First-principles data

crystal	symmetry	system	functional	remark	result	observed
Ga2AlBN4	P3m1	-	LDA	-	theoretical band gap 2.95 eV	-
ordered TaAs1.5P0.5	Cm, monoclinic	uniaxial ε_[001] = +2%, ε⊥ = 0	PBEsol	-	lowest optical phonon at the zone centre (negative if imaginary) 124.1 cm⁻¹	-
CrAuAg	Cmcm, orthorhombic	-	PBE	-	volume 17.1 Å³/atom	-
Nb2S5	I4/mmm, tetragonal	-	SevenNet-0 (machine-learned potential)	-	shear modulus (Hill average) 20.24 GPa; Young's modulus (Hill average) 55.20 GPa; elastic constant C11 118.9 GPa; elastic constant C12 81.10 GPa; elastic constant C13 52.21 GPa; elastic constant C33 62.47 GPa	-
Ga3Al3PAs5	P3m1, trigonal	-	LDA	-	bulk modulus 78 GPa	-
SnZnO2	P4/nmm, tetragonal	-	LDA	doubtful: it includes the strain energy of another functional's geometry	formation energy -1.38 eV/atom	-
GaSb	F-43m, cubic	lattice fixed to that of GaBi	PET-OMAD-S (machine-learned potential)	without LO-TO splitting	highest zone-center phonon frequency 187 cm-1	GaSb (F-43m): highest zone-centre phonon 226 cm⁻¹ (by Raman scattering, on a bulk sample)
Au5Cu3Sn8	C2/m, monoclinic	(001) in-plane biaxial strain of +1.5%	MACE-MPA-0 (machine-learned potential)	-	energy relative to the unstrained cell 2.277 meV/atom; mean in-plane stress, positive in tension 1.076 GPa	-
Pt2CuAl	P4/mmm	-	PBE	-	resistivity times mean free path, ρλ (in the basal plane) 25.88 10⁻¹⁶ Ω m²; resistivity times mean free path, ρλ (along c) 16.46 10⁻¹⁶ Ω m²	-
Ca3BiNiO6	C2/c, monoclinic	-	PBE+U	-	volume 14.7 Å³/atom	-
ZrWSe5	I4mm, tetragonal	P = 3 GPa	PBE	-	volume 37.5 Å³/atom	-
FePtNi2	Pmm2, orthorhombic	uniaxial strain ε = +1.5% along [100]	LAK	-	net magnetic moment 1.33 μB/atom	-